{"formula": "Ba₃SrTa₂O₉", "sg": "P6₃/m", "xc": "r2SCAN", "theoretical lowest direct band-gap energy E_dir [eV]": 4.651}
{"formula": "La₆CoSn₂", "sg": "P6̄2m", "case": "-0.75% (0001) biaxial strain", "xc": "r²SCAN+rVV10", "volume per atom [Å^3/atom]": 30}
{"formula": "FrCs₃H₄O₄", "sg": "Cm", "xc": "r2SCAN", "volume per atom [Å^3/atom]": 19}
{"formula": "Ga₆TeSe₂S₃", "sg": "P3m1", "xc": "SCAN+rVV10", "strong optical absorption onset E_onset at 10 μm⁻¹ [eV]": 3.019, "reflectivity R(λ = 589 nm) [%]": 25.45, "589 nm refractive index": 3.034, "imaginary refractive index (589 nm)": 0.062, "193 nm refractive index": 1.780, "imaginary refractive index (193 nm)": 2.258}
{"formula": "C₂H₆Hg", "sg": "P2₁/c", "case": "1 GPa", "xc": "HSE06+D3", "remark": "doubtful", "hole eff. mass (directional harmonic avg.) [m0]": 1.849}
{"formula": "Ti₂MoPt", "sg": "P4/mmm", "xc": "HSE06", "frequency of the lowest Γ-point optical mode (negative values denote imaginary frequencies) [cm⁻¹]": 115.1}
{"formula": "NbNi₄Pd₂Zn", "sg": "P4̄m2", "xc": "r2SCAN", "volume per atom [Å^3/atom]": 13}
{"formula": "Ti2InN", "sg": "P63/mmc", "case": "-1.6% uniaxial strain along [1-100]", "xc": "PBEsol", "density of states N(E) averaged over approximately EF ± 0.2 eV [states/eV per atom]": 0.520, "strain energy [meV atom⁻¹]": 2.451, "applied uniaxial stress (σ > 0 for tension) [GPa]": -3.629}
{"formula": "Mg3Y4Fe2", "sg": "P2/m", "xc": "r2SCAN", "a [Å]": 7.561, "unit cell dimension b [Å]": 3.780, "c lattice constant [Å]": 8.273, "calculated density [g/cm3]": 4.026, "mean nearest-neighbour (NN) spacing [Å]": 2.805, "β (conventional cell) [°]": 109.5}
{"formula": "VMo3", "sg": "Fm-3m", "case": "at 7.5 GPa", "xc": "TPSS", "reflectivity R(λ = 589 nm) [%]": 61.40, "589 nm refractive index": 3.924, "imaginary refractive index (589 nm)": 4.052, "193 nm refractive index": 0.768, "imaginary refractive index (193 nm)": 3.191}
{"formula": "YScSb", "sg": "P4/nmm", "xc": "PET-MAD-S 1.6 (machine-learned potential)", "elastic modulus C44 [GPa]": 36.49, "isotropic Poisson ratio (VRH)": 0.245, "polycrystalline P-wave velocity [km/s]": 4.696, "aggregate shear-wave velocity VS [km/s]": 2.730, "θD from elastic constants [K]": 305.7}
{"formula": "ScCuAlSn", "sg": "Pmmm", "xc": "OFR2", "formation energy from the elements [eV/atom]": -0.4}
{"formula": "Ta₃TiW₂C₃", "sg": "P3m1", "xc": "r2SCAN", "remark": "doubtful: the cell is unstable against strain in DFT", "elastic modulus C44 [GPa]": 76.70, "isotropic Poisson ratio (VRH)": 0.311, "polycrystalline P-wave velocity [km/s]": 5.530, "aggregate shear-wave velocity VS [km/s]": 2.894, "θD from elastic constants [K]": 408.3}
{"formula": "Sb₂AsTe", "sg": "C2/m", "case": "sheared by +4.5% between the [010] and [100] axes", "xc": "PBEsol", "theoretical bandgap [eV]": 0.0}
{"formula": "W₂InC", "sg": "P6₃/mmc", "xc": "AM05", "density of states N(E) averaged over approximately EF ± 0.2 eV [states/eV per atom]": 0.625}
{"formula": "Mn₂Ru₅RhGa₄", "sg": "Cm", "case": "+3% (010) biaxial strain", "xc": "r2SCAN", "remark": "not the ground state", "net magnetization [μ_B/atom]": 0.5}
{"formula": "Ge₈Bi₂AsP₃", "sg": "Pm", "xc": "MACE-MPA-0 (machine-learned potential)", "volume per atom [Å^3/atom]": 21}
{"formula": "NaCl-type GaN", "xc": "HSE06", "volume per atom [Å^3/atom]": 9, "experiment": "GaN (P63mc): volume 11.52 Å³/atom (diffraction)"}
{"formula": "MgCoIrSn", "sg": "F4̄3m", "case": "cell parameters taken from MgRuIrSn", "xc": "PBEsol", "net magnetization [μ_B/atom]": 0.1}
{"formula": "CrMn2I6", "sg": "C2/m", "case": "-0.5% biaxial strain in the (001) plane", "xc": "vdW-DF", "largest local magnetic moment (spin contribution) [μ_B]": 4.483}
{"formula": "CoPt₃Al₁₂", "sg": "P4/mmm", "xc": "r2SCAN", "volume per atom [Å^3/atom]": 14}
{"formula": "RuPd₂NiSi₄", "sg": "Pm", "xc": "r²SCAN-L", "density of states N(E) averaged over approximately EF ± 0.2 eV [states/eV per atom]": 0.236}
{"formula": "infinite-layer SrCuO2", "sg": "P4/mmm", "case": "-2.4% biaxial strain in the (100) plane", "xc": "PBEsol+DMFT", "largest long-lived d-shell local moment in the paramagnetic state [μ_B]": 0.163, "maximum short-time (τ = 0) d-shell moment [μ_B]": 0.754, "quasiparticle mass renormalisation": 1.617}
{"formula": "LaLi₂BiS₄", "sg": "P2/m", "xc": "PBEsol", "theoretical bandgap [eV]": 1.6}
{"formula": "MgCdHgS3", "sg": "C2221", "xc": "HSE06", "formation energy from the elements [eV/atom]": -0.8}
{"formula": "Ca₂SnO₄", "sg": "Pbam", "xc": "AM05", "theoretical bandgap [eV]": 3.0, "experiment": "band gap 5.05 eV"}
{"formula": "Ag₃TlTiS₄", "sg": "P4̄3m", "xc": "BEEF-vdW", "hole eff. mass (directional harmonic avg.) [m0]": 0.832, "G_VRH [GPa]": 5.23, "Young's modulus (Voigt–Reuss–Hill average) [GPa]": 14.79, "elastic modulus C11 [GPa]": 46.32, "elastic modulus C12 [GPa]": 20.45}
{"formula": "CaMgO4", "sg": "R-3", "case": "P-1 order with 50% unlike pairs", "xc": "HSE06", "formation energy from the elements [eV/atom]": -1.8}
{"formula": "BaSnF₆", "sg": "Fm3̄m", "case": "+0.8% (111) biaxial strain", "xc": "PBEsol", "strain energy [meV atom⁻¹]": 0.232, "mean in-plane stress σ∥ (positive = tensile) [GPa]": 0.185}
{"formula": "La₃NbO₇", "sg": "Cmcm", "case": "uniaxially strained by +2.4% along [010]", "xc": "PBEsol", "volume per atom [Å^3/atom]": 15, "experiment": "unstrained La3NbO7 (Cmcm): volume 15.01 Å³/atom (diffraction)"}
{"formula": "LiCuAl₂Se₂S₂", "sg": "C2", "xc": "PBEsol", "hole eff. mass (directional harmonic avg.) [m0]": 0.675}
{"formula": "MgGa₂GeO₆", "sg": "R3̄", "xc": "BLYP", "formation energy from the elements [eV/atom]": -1.9}